According to GGA-PBEsol, Ti2RuCu (space group P4mm, no. 99) has an electronic density of states near the Fermi level (within about 0.2 eV) of 0.923 states/eV per atom, a ⟨vF⟩ of 2.746 10⁵ m/s, a Voigt–Reuss–Hill shear modulus of 71.49 GPa, an isotropic Young's modulus in the Voigt–Reuss–Hill (VRH) scheme of 188.1 GPa, a C11 of 236.7 GPa and a C12 of 135.0 GPa. According to WC, CoTi3 (space group P4/mmm) has an electronic density of states near the Fermi level (within about 0.2 eV) of 1.188 states/eV per atom, a ⟨vF⟩ of 2.311 10⁵ m/s, a spin polarization ratio near the Fermi energy of -5.10 % and a largest local spin magnetic moment μ_spin of 0.376 Bohr magnetons. According to DFT-LDA, LiPtAl2 (space group Fm-3m) has an electronic density of states near the Fermi level (within about 0.2 eV) of 0.236 states/eV per atom and a ⟨vF⟩ of 10.08 10⁵ m/s. At the r²SCAN level, PtAu (space group R-3m, no. 166) shows an electronic density of states near the Fermi level (within about 0.2 eV) of 0.519 states/eV per atom, a ⟨vF⟩ of 7.109 10⁵ m/s, a direction-averaged ωp of 7.081 eV, a Drude ħω_p (ab-plane component) of 7.346 eV, an intraband plasma frequency ωp (E ∥ c) of 6.518 eV and a (ρλ)_avg over directions of 8.220 10⁻¹⁶ Ω m². According to r²SCAN, fcc Ca (space group Fm-3m) has an electronic density of states near the Fermi level (within about 0.2 eV) of 1.175 states/eV per atom, a ⟨vF⟩ of 4.595 10⁵ m/s, a direction-averaged ωp of 4.635 eV and a (ρλ)_avg over directions of 12.71 10⁻¹⁶ Ω m². At the r²SCAN level, Al2PSb (space group R-3m, no. 166) shows an electronic density of states near the Fermi level (within about 0.2 eV) of 0.332 states/eV per atom, a ⟨vF⟩ of 8.929 10⁵ m/s, a direction-averaged ωp of 6.410 eV, a Drude ħω_p (ab-plane component) of 6.715 eV, an intraband plasma frequency ωp (E ∥ c) of 5.752 eV and a (ρλ)_avg over directions of 12.26 10⁻¹⁶ Ω m². At the r²SCAN level, Ta2VTiC2 (space group P3m1, no. 156) shows an electronic density of states near the Fermi level (within about 0.2 eV) of 0.570 states/eV per atom. At the GGA-PBEsol level, δ′-NbN (space group P63/mmc) shows an electronic density of states near the Fermi level (within about 0.2 eV) of 0.200 states/eV per atom, a ⟨vF⟩ of 4.758 10⁵ m/s, a direction-averaged ωp of 3.487 eV, a Drude ħω_p (ab-plane component) of 3.255 eV, an intraband plasma frequency ωp (E ∥ c) of 3.911 eV and a (ρλ)_avg over directions of 20.57 10⁻¹⁶ Ω m². In the lab, NbN (Fm-3m) shows a plasma energy of 8.89 eV (film, Drude-Lorentz fit to a published dielectric function) and a plasma energy of 9.15 eV (film, Drude-Lorentz fit to a published dielectric function). At the GGA-PBE level, NiRuAl (space group P3m1, no. 156) shows an electronic density of states near the Fermi level (within about 0.2 eV) of 0.932 states/eV per atom and a ⟨vF⟩ of 2.421 10⁵ m/s. At the GGA-PBE level, B2 IrAl (space group Pm-3m, no. 221) (-0.5% biaxial strain in the (001) plane) (remark: doubtful) shows an electronic density of states near the Fermi level (within about 0.2 eV) of 0.245 states/eV per atom and a ⟨vF⟩ of 3.822 10⁵ m/s. At the GGA-PBEsol level, Ag3Ir (space group P-6m2, no. 187) shows an electronic density of states near the Fermi level (within about 0.2 eV) of 0.681 states/eV per atom, a ⟨vF⟩ of 4.867 10⁵ m/s, a direction-averaged ωp of 6.993 eV, a Drude ħω_p (ab-plane component) of 7.579 eV, an intraband plasma frequency ωp (E ∥ c) of 5.641 eV and a (ρλ)_avg over directions of 8.490 10⁻¹⁶ Ω m². At the GGA-PBEsol level, CuRu3Al2 (space group P-3m1, no. 164) shows an electronic density of states near the Fermi level (within about 0.2 eV) of 1.071 states/eV per atom, a Voigt–Reuss–Hill shear modulus of 107.2 GPa, an isotropic Young's modulus in the Voigt–Reuss–Hill (VRH) scheme of 278.0 GPa, a C11 of 407.9 GPa, a C12 of 156.1 GPa and a C13 of 117.3 GPa. At the r²SCAN level, ZrVSi2 (space group P4/mmm, no. 123) shows an electronic density of states near the Fermi level (within about 0.2 eV) of 0.732 states/eV per atom and a ⟨vF⟩ of 3.181 10⁵ m/s. At the GGA-PBEsol level, NbMoN (space group P3m1, no. 156) shows an electronic density of states near the Fermi level (within about 0.2 eV) of 0.617 states/eV per atom, a ⟨vF⟩ of 5.476 10⁵ m/s, a Voigt–Reuss–Hill shear modulus of 97.35 GPa, an isotropic Young's modulus in the Voigt–Reuss–Hill (VRH) scheme of 259.0 GPa, a C11 of 377.4 GPa and a C12 of 117.6 GPa. At the GGA-PBE level, CsCl-type RhIn shows an electronic density of states near the Fermi level (within about 0.2 eV) of 0.589 states/eV per atom, a ⟨vF⟩ of 3.942 10⁵ m/s, a direction-averaged ωp of 4.820 eV and a (ρλ)_avg over directions of 12.19 10⁻¹⁶ Ω m². According to r²SCAN, rock-salt HfC (space group Fm-3m) has an electronic density of states near the Fermi level (within about 0.2 eV) of 0.119 states/eV per atom. According to LDA (VWN), Ag (space group Fm-3m, no. 225) has an electronic density of states near the Fermi level (within about 0.2 eV) of 0.264 states/eV per atom, a ⟨vF⟩ of 14.17 10⁵ m/s, a direction-averaged ωp of 9.202 eV and a (ρλ)_avg over directions of 8.365 10⁻¹⁶ Ω m². As measured, it has a plasma energy of 9.2 eV (Drude fit with constant interband permittivity). According to WC, LiGaGe (space group P6_3mc, no. 186) (remark: doubtful) has an electronic density of states near the Fermi level (within about 0.2 eV) of 0.076 states/eV per atom. At the r²SCAN level, cubic Laves phase SrPt2 shows an electronic density of states near the Fermi level (within about 0.2 eV) of 0.620 states/eV per atom, a direction-averaged ωp of 4.499 eV and a (ρλ)_avg over directions of 12.45 10⁻¹⁶ Ω m². According to GGA-PBEsol, AlCu (space group P4/nmm, no. 129) (on the lattice of TiCu) has an electronic density of states near the Fermi level (within about 0.2 eV) of 0.298 states/eV per atom and a ⟨vF⟩ of 8.224 10⁵ m/s. At the revPBE level, Ba2N (space group R-3m) (+2.25% shear strain between [11-20] and [0001]) shows an electronic density of states near the Fermi level (within about 0.2 eV) of 0.513 states/eV per atom, a ⟨vF⟩ of 3.216 10⁵ m/s, an elastic strain energy of 0.198 meV atom⁻¹ and a tangential stress of 0.089 GPa. At the GGA-PBE level, Be (space group P6_3/mmc, no. 194) shows an electronic density of states near the Fermi level (within about 0.2 eV) of 0.055 states/eV per atom, a direction-averaged ωp of 5.714 eV, a Drude ħω_p (ab-plane component) of 6.119 eV, an intraband plasma frequency ωp (E ∥ c) of 4.803 eV, a (ρλ)_avg over directions of 19.11 10⁻¹⁶ Ω m² and an in-plane ρλ product of 17.04 10⁻¹⁶ Ω m². At the r²SCAN level, TiWRuAl (space group F-43m, no. 216) shows an electronic density of states near the Fermi level (within about 0.2 eV) of 1.099 states/eV per atom, a ⟨vF⟩ of 3.374 10⁵ m/s, a Voigt–Reuss–Hill shear modulus of 60.43 GPa, an isotropic Young's modulus in the Voigt–Reuss–Hill (VRH) scheme of 165.3 GPa, a C11 of 253.7 GPa and a C12 of 185.4 GPa. According to r²SCAN, C15 ZrMo2 (+2.4% biaxial strain in the (001) plane) has an electronic density of states near the Fermi level (within about 0.2 eV) of 0.534 states/eV per atom, a direction-averaged ωp of 4.990 eV, a Drude ħω_p (ab-plane component) of 5.034 eV, an intraband plasma frequency ωp (E ∥ c) of 4.900 eV, a (ρλ)_avg over directions of 12.23 10⁻¹⁶ Ω m² and an in-plane ρλ product of 12.09 10⁻¹⁶ Ω m².